With DFT (PBEsol), we obtain for a (110) surface slab of Ca3Mg2Al (~11 Å thick, outermost Ca replaced by Ba) a density of states within about 0.2 eV of the Fermi energy of 0.840 states/eV per atom. With DFT (PBEsol), we obtain for a neutral Ta vacancy defect (Vac_Ta) in TaNb6 in I4/mmm (Ta-rich case, periodic cell with 35 atoms) a defect formation enthalpy ΔHf of 2.97 eV. With HISS+SOC, we obtain for a SrSnF6(001) slab in Fm-3m (film thickness 17.5 Å) a calculated band-gap energy of 8.62 eV. With DFT (LDA), we obtain for InRhF6 in R-3 a calculated width of the largest electronic gap close to EF of 1.416 eV and a calculated energy gap between occupied and unoccupied states of 1.416 eV. Calculations on a (010) surface slab of ordered CaGa1.5Al0.5 (thickness: approx. 9 Å, indexing: ordered cell, substitution: Ge for outermost Al) with DFT (PBEsol) yield a calculated band-gap energy of 0.00 eV. With DFT (PBEsol), we obtain for a neutral S self-interstitial (S_i) in SrCu2GeS4 in P3_221 (periodic cell with 24 atoms) a calculated width of the largest electronic gap close to EF of 0.633 eV and a calculated energy gap between occupied and unoccupied states of 0.000 eV. In the lab, undoped SrCu2GeS4 (trigonal) shows a band gap of 2.8 eV. Calculations on the (100) surface of Zr3CP in Cmcm (5.2 Å film) with BLYP yield a density of states within about 0.2 eV of the Fermi energy of 0.774 states/eV per atom. Calculations on a Ti5RhCo4(101) slab in P4/mmm (film thickness 11.5 Å) with DFT (r2SCAN) (remark: doubtful) yield a density of states within about 0.2 eV of the Fermi energy of 0.715 states/eV per atom, a spin polarization near the Fermi level of 32.23 % and a highest spin moment of any atom of 1.348 μB. Calculations on the (100) surface of LaAg3Al in I4mm (6.4 Å film) with DFT (r2SCAN) yield a work function φ of 3.43 eV. With DFT (r2SCAN), we obtain for Bi substituting for Sb (Bi_Sb) in NiSnSb in R-3m (on 1 of 8 sublattice sites) an energy of substitution of 0.19 eV. With hybrid DFT (HSE06), we obtain for iron trigallide (FeGa3) in P4_2/mnm a calculated width of the largest electronic gap close to EF of 0.964 eV and a calculated energy gap between occupied and unoccupied states of 0.964 eV. Calculations on Al4Zr3O12 in R-3 with rigid-ion Morse (force field) yield an elastic stiffness c44 of 138.2 GPa, a maximum phonon frequency at Γ (simulation cell) of 899.0 1/cm, a ν (Hill average) of 0.296, a vL (polycrystal) of 9.338 km s⁻¹, a shear sound speed (polycrystalline) of 5.029 km s⁻¹ and a Debye temperature (elastic) of 765.0 K. With r2SCAN+SOC, we obtain for a Mg3LaY2Ir3(010) slab in Amm2 (film thickness 12.5 Å) a work function φ of 3.00 eV. With r2SCAN+D3(BJ)-ATM, we obtain for the (010) surface of Cu2SiS3 in Fdd2 (5.5 Å film) (remark: doubtful: the result may owe much to the strain of another method's geometry) a calculated band-gap energy of 0.47 eV. Experiment gives bulk Cu2SiS3 (phase not stated) a band gap of 2.56 eV. With hybrid DFT (HSE06), we obtain for a neutral Zr vacancy (site 1 of 2) in Zr2TaWC4 in P2/m (32-atom cell, from the pure elements) (remark: doubtful: it includes the strain energy of another functional's geometry) a defect formation enthalpy ΔHf of 5.92 eV. Calculations on a 2D sheet of h-boron nitride in P6_3/mmc (N = 2 layers) with hybrid DFT (HSE06) yield a calculated lowest direct bandgap of 6.144 eV. In the lab, BN (hexagonal (layered), P63/mmc) shows a smallest direct gap of 6.42 eV (film, 300 K, photocurrent excitation spectroscopy). With hybrid DFT (HSE06), we obtain for CuAgSn2Zn2Mn2Se8 in C2 a density of states within about 0.4 eV of the Fermi energy of 0.148 states/eV per atom, a spin polarization near the Fermi level of -8.23 %, a highest spin moment of any atom of 4.507 μB and an energy of mixing ΔE_mix (reference states: CuSnZnMnSe4 and AgSnZnMnSe4, both in space group I-4) of 1.882 meV/atom. Calculations on an AgIn2Te3I(010) slab in Cm (film thickness 11.1 Å) with MS-PBEl yield a calculated lowest direct bandgap of 0.895 eV. Calculations on W2MoSiC4 in P3m1 with SCAN+rVV10 yield a density of states within about 0.4 eV of the Fermi energy of 0.475 states/eV per atom. With hybrid DFT (HSE06), we obtain for zincblende boron phosphide a calculated width of the largest electronic gap close to EF of 1.979 eV and a calculated energy gap between occupied and unoccupied states of 1.979 eV. In the lab, BP (F-43m) shows a band gap of 2.0 eV (298 K). Calculations on a Sc3Ru3Ge2Si(10-10) slab in P-62m (film thickness 17.9 Å) with hybrid DFT (HSE06) (remark: doubtful: it includes the strain energy of another functional's geometry) yield a γ_surf of 2.15 J m⁻². With hybrid DFT (HSE06), we obtain for a 2D sheet of NbAsSe5 (remark: doubtful: the k-mesh, or the interpolation on it, may be too coarse) a work function φ of 4.88 eV. Calculations on neutral antisite Ni on the Ti sublattice (Ni_Ti) in BaTiNiP2 in I-4m2 (periodic cell with 25 atoms) with DFT (LDA) (remark: doubtful) yield a cell spin magnetic moment of 0.326 μB and a highest spin moment of any atom of 0.061 μB. Calculations on an ordered Sc0.6Ga0.4N(010) slab in Immm (film thickness 6.7 Å) with r2SCAN+D3(BJ) yield a VBM depth below vacuum of 4.20 eV.